| crystal | space group | measured | functional | bulk modulus [GPa] |
|---|---|---|---|---|
| La9C56 | C2/m | - | PBEsol | 116 |
| Hf9TiSnO21 | P-1 | - | r2SCAN | 182 |
| Ba2La2GeS3 | Pmma | - | PBEsol | 56 |
| arsenopyrite-type FeAsSe | - | - | r2SCAN | 136 |
| RbAgZrSeS2 | P2_1/m | - | r2SCAN | 35 |
| RbBiF4 | R-3m | - | r²SCAN+U | 50 |
| MgCr5S8 | I-4m2 | - | r2SCAN | 86 |
| CsRbBa2Hf2Ta2O12 | Amm2 | - | r2SCAN | 96 |
| Lu5Se6S2 | P4_332 | - | r²SCAN+rVV10 | 44 |
| AgCdInSe3 | Cm | - | r²SCAN+rVV10 | 53 |
| ZnMoN2 | P63mc | - | r2SCAN | 259 |
| Cu3Cd2Ga | P4132 | - | r2SCAN | 113 |
| Al | Immm | Al (Fm-3m): bulk modulus = 75.5 GPa (293 K, 99.99% purity) | r2SCAN | 77 |
| CdZnS2 | I-42d | - | r²SCAN+rVV10 | 72 |
| orthorhombic manganese monophosphide | Pnma | bulk modulus = 116 GPa (MnP-type orthorhombic, high-pressure diffraction) | r2SCAN | 107 |
| CoOF (cobalt(III) oxyfluoride) | Pmn2_1 | - | r²SCAN+U | 165 |
| YSn4 | I4/m | - | r2SCAN | 60 |
| TiFeCuSb | F-43m | - | r2SCAN | 128 |
| YThBe2Si2 | P-3m1 | - | r2SCAN | 106 |
| Mg6VO8 | I4/mmm | - | r²SCAN+U | 149 |
| Ru3GeSi2 | Pmma | - | r2SCAN | 262 |
| Cs3TeF | Pm-3m | - | r²SCAN+rVV10 | 20 |
| Li31MnO8SeCl15 | P4mm | - | r2SCAN | 43 |
| Pt3Tl | P6_3/mmc | - | r2SCAN | 191 |